Calculated properties

Formula	Symmetry	System	Theory	Remark	Result	measured
In6SbAs4P	Cm	neutral Sb interstitial, 36-atom cell, from the pure elements	DFT (PBEsol)	doubtful	formation energy 2.3 eV	-
1T-SnSe₂	No. 164	two-dimensional (2D) nanosheet, thickness of 2 layers	r²SCAN+rVV10	-	ionization potential (IP) 6.3 eV	-
Ba1 Co1 O2	No. 152	-	r2SCAN meta-GGA	doubtful: it includes the strain energy of another functional's geometry	ΔH_f -1.9 eV atom⁻¹	-
3R-WS₂	No. 160	two-dimensional (2D) nanosheet, thickness of 2 layers	DFT (PBEsol)	-	calculated band gap 1.4 eV	WS2 (R3m): optical gap = 1.95 eV (film, 1 layer, 295 K, micro-photoluminescence peak)
Ge1 N2 Zn1	No. 156	(11-20) surface plane, thickness t = 9.5 Å	DFT (PBEsol)	-	ionization potential (IP) 5.1 eV	-
O2 Si1	No. 33	(010) surface plane, thickness t = 10.7 Å	DFT (PBE)	-	mean nearest-neighbour (NN) spacing 1.601 Å; film thickness t from the outermost nuclear positions 9.730 Å; smallest interatomic separation 1.524 Å	-
MnZnTe2	P-3m1	(10-10) surface, 7.1 Å film	DFT (PBE)	-	work function Φ 4.8 eV	-
C1 Ge4 Sn1	No. 156	-	PET-MAD-S 1.6 (machine-learned potential)	-	C44 34.54 GPa	-